Q: What does SevenNet-0 (machine-learned potential) give for neutral oxygen in an interstitial position in NaSb (space group #14) (32-atom cell, Sb-rich growth conditions)?
A: The defect formation energy is -2.15 eV.

Q: What does PBE+rVV10L give for NbCrP (space group Pnma)?
A: The density of states within about 0.4 eV of the Fermi level is 0.779 states/eV per atom, the spin polarisation near the Fermi level is 17.94 % and the largest spin moment on one atom is 1.405 μB.

Task: estimate the revPBE result for the (1 0 1) surface of CoTa<sub>2</sub> (space group #140) (7.7 Å thick layer) (remark: doubtful: it includes the strain energy of another functional's geometry).
Answer: surface energy 2.91 J/m2

Task: estimate the DFT-r2SCAN result for a (110) thin film of FeCo (~10 Å thick, outermost Fe replaced by Hf).
Answer: net moment 1.48 μB/atom

Q: What does DFT-PBEsol give for In substituting for Si in MoSiC2 (space group R3m) (1 in 7)?
A: The density of states within about 0.4 eV of the Fermi level is 0.445 states/eV per atom.

Q: What does DFT (LDA) give for the (1 0 0) surface of Cu<sub>2</sub>Ni (space group #71) (6.2 Å thick layer) (remark: doubtful: it includes the strain energy of another functional's geometry)?
A: The surface energy is 2.37 J/m2.

Task: estimate the DFT-r2SCAN result for the (100) surface of Sc2Ni2Sn (space group P4/mbm) (3.6 Å film).
Answer: density of states within about 0.2 eV of the Fermi level 0.711 states/eV per atom

Task: estimate the DFT-PBEsol result for the (11-20) surface of SnCoMn (space group #194) (6.4 Å thick layer).
Answer: mean distance to the nearest neighbour 2.537 Å, distance between the film's outermost nuclei 4.832 Å and shortest distance between two atoms 2.436 Å

Task: estimate the DFT-PBEsol result for the (1 0 0) surface of R-Nb<sub>2</sub>O<sub>5</sub> (6.4 Å thick layer).
Answer: electron affinity 3.88 eV
As measured, Nb2O5 (phase not stated) has an electron affinity of 4.25 eV.

Task: estimate the DFT-PBE result for a copper substitutional on cadmium (next to 1 S and 3 Se) in Cd<sub>2</sub>HgS<sub>2</sub>Se (space group #156) (substitution level 1/8).
Answer: substitution energy 1.55 eV

Q: What does DFT-PBE give for defect chalcopyrite In<sub>2</sub>CdSe<sub>4</sub> (space group #82)?
A: The lattice constant a is 6.004 Å, the lattice constant c is 11.79 Å, the density is 5.138 g/cm³, the mean distance to the nearest neighbour is 2.646 Å and the mean distance from In to its 4 nearest neighbours is 2.639 Å.
In experiments on In2CdSe4 (I-4), a = 5.81 Å (β, 300 K) and the density is 5.54 g/cm³ (β).

Task: estimate the DFT-PBEsol result for an oxygen substitutional on nitrogen (next to 3 Al and 1 Ga) in AlGaN<sub>2</sub> (space group #31) (substitution level 1/16).
Answer: lattice constant a 3.142 Å, lattice constant b 5.497 Å, lattice constant c 5.107 Å, mean distance from the doped site to its 4 nearest neighbours 2.024 Å and change in volume per atom 1.069 %

Q: What does WC give for the (0001) surface of phenacite-type Ge<sub>3</sub>N<sub>4</sub> (6.2 Å thick layer)?
A: The theoretical band gap is 0.94 eV.

Task: estimate the DFT-PBE result for SnSiO<sub>4</sub> (space group #4).
Answer: mean electron mass 0.61 m_e

Q: What does PBEsol0 give for a phosphorus substitutional on sulfur (site 3 of 4) in SnHfS<sub>4</sub> (space group #156) (2.78% P substitution) (remark: doubtful)?
A: The theoretical widest gap near the Fermi level is 1.419 eV.

Task: estimate the optB88-vdW result for Rh2O3(III)-type In<sub>2</sub>O<sub>3</sub>.
Answer: theoretical widest gap near the Fermi level 0.792 eV and theoretical gap between filled and empty levels 0.792 eV
Experimentally, In2O3 (cubic, Ia-3) has a band gap of 2.8 eV.

Q: What does DFT-r2SCAN give for 4H-ZnSe (space group P63mc)?
A: The volume is 22.7 Å³/atom.
As measured, ZnSe (F-43m) has a volume of 22.76 Å³/atom (diffraction).

Task: estimate the DFT-PBE result for a neutral platinum vacancy defect (4-fold site) in Pt<sub>3</sub>Sc<sub>2</sub>Si<sub>2</sub> (space group #55) (28-atom host supercell).
Answer: mean outward shift of the defect site's first shell of neighbours -0.120 Å and largest shift of a host atom 0.121 Å

Q: What does DFT-PBEsol give for the (0 0 1) surface of NiPtV (space group #15) (8.5 Å thick layer)?
A: The theoretical band gap is 0.00 eV.

Q: What does DFT-PBE give for the (11-20) surface of In<sub>2</sub>PSb (space group #156) (6.7 Å thick layer)?
A: The theoretical band gap is 0.74 eV.

Q: What does DFT-HSE06 give for the (1 0 0) surface of GeSi<sub>2</sub> (space group #12) (H-capped slab of thickness 11.7 Å)?
A: The electron affinity is 3.33 eV.

Q: What does DFT-PBEsol give for a neutral hafnium vacancy defect (site 1 of 2) in ZrHf<sub>3</sub>O<sub>8</sub> (space group #25) (relative to the pure elements, supercell of 24 atoms)?
A: The defect formation energy is 17.09 eV.

Task: estimate the PBEsol+D3(BJ) result for the (3 1 1) surface of gray tin (Sn) (H-capped slab of thickness 10.0 Å) (remark: doubtful: it includes the strain energy of another functional's geometry).
Answer: surface energy relative to the bulk and H2 molecules 0.685 J/m²

Q: What does DFT-PBE give for the (11-20) surface of PtLi (space group #187) (4.1 Å thick layer)?
A: The surface energy is 1.53 J/m2.